We ran PBE+U on Co11ZnO16 in P-4m2 and found that its cell parameter a is 5.757 Å and its length of lattice vector c is 8.140 Å.
When Mg5Zn3S8 in R3m is calculated with DFT-PBE, the cell parameter a is 3.644 Å, the length of lattice vector c is 73.33 Å, the density ρ is 3.392 g/cm^3, the mean distance to the closest neighbouring atom is 2.587 Å, the distance from magnesium to the closest atom in its first coordination shell is 2.593 Å and the longest Mg bond length in the first coordination shell is 2.667 Å.
We ran DFT-PBEsol on a 2D sheet of CPH$_{6}$F and found that its cell parameter a is 5.188 Å and its thickness d from the bottommost to the topmost atom is 2.599 Å.
When Ni$_{2}$NdTbC$_{8}$ in #139 is calculated with DFT-PBE, the cell parameter a is 7.607 Å and the length of lattice vector c is 7.841 Å.
When TiScN$_{2}$ in #59 is calculated with DFT-PBE, the cell parameter a is 3.080 Å, the b lattice parameter is 4.382 Å, the length of lattice vector c is 6.198 Å, the density ρ is 4.798 g/cm^3 and the mean distance to the closest neighbouring atom is 2.150 Å.
We ran DFT-PBE on Zn$_{2}$NaKF$_{6}$ in #225 and found that its cell parameter a is 8.193 Å, its density ρ is 3.706 g/cm^3, its mean distance to the closest neighbouring atom is 2.218 Å, its distance from potassium to the closest atom in its first coordination shell is 2.897 Å and its longest K bond length in the first coordination shell is 2.897 Å.
When Mo6GaAs in Pm-3 is calculated with DFT-PBE, the cell parameter a is 4.960 Å, the density ρ is 9.802 g/cm^3, the mean distance to the closest neighbouring atom is 2.553 Å, the distance from molybdenum to the closest atom in its first coordination shell is 2.480 Å and the longest Mo bond length in the first coordination shell is 3.037 Å.
We ran DFT (LDA) on NiCo$_{3}$Si$_{8}$ in #65 (+0.5% biaxial strain in the (001) plane) and found that its cell parameter a is 7.538 Å, its b lattice parameter is 10.64 Å, its length of lattice vector c is 3.723 Å, its density ρ is 5.117 g/cm^3, its mean distance to the closest neighbouring atom is 2.289 Å and its distance from cobalt to the closest atom in its first coordination shell is 2.285 Å.
When HfK2F6 (C2/c) is measured, a = 6.592, b = 11.485, c = 6.91 Å (diffraction, on the paper's own axes). When unstrained HfK2F6 (C2/c) is measured, the density is 4.76 g/cm³. When HfK$_{2}$F$_{6}$ in #15 (-1% biaxial strain in the (001) plane) is calculated with DFT-PBEsol, the cell parameter a is 6.451 Å, the b lattice parameter is 11.29 Å, the length of lattice vector c is 6.893 Å, the density ρ is 4.906 g/cm^3, the mean distance to the closest neighbouring atom is 2.190 Å and the distance from hafnium to the closest atom in its first coordination shell is 2.022 Å.
When MoTiN$_{2}$ in #166 (at 3 GPa) is calculated with DFT-PBE, the cell parameter a is 2.998 Å, the length of lattice vector c is 15.04 Å, the density ρ is 7.310 g/cm^3, the mean distance to the closest neighbouring atom is 2.116 Å, the distance from titanium to the closest atom in its first coordination shell is 2.095 Å and the longest Ti bond length in the first coordination shell is 2.095 Å.
In the lab, Al2SiO5 (P-1) shows a = 7.12, b = 7.848, c = 5.574 Å (single crystal, single-crystal X-ray diffraction, on the paper's own axes) and a density of 3.61 g/cm³ (kyanite). We ran DFT-PBE on kyanite (Al$_{2}$SiO$_{5}$) in #2 and found that its cell parameter a is 5.644 Å, its b lattice parameter is 7.214 Å, its length of lattice vector c is 7.944 Å, its density ρ is 3.534 g/cm^3, its mean distance to the closest neighbouring atom is 1.734 Å and its smallest separation between any aluminum atom and another atom is 1.836 Å.
We ran PBE+U on Mn$_{2}$Ca$_{2}$SrO$_{6}$ in #139 and found that its cell parameter a is 3.809 Å and its length of lattice vector c is 20.02 Å.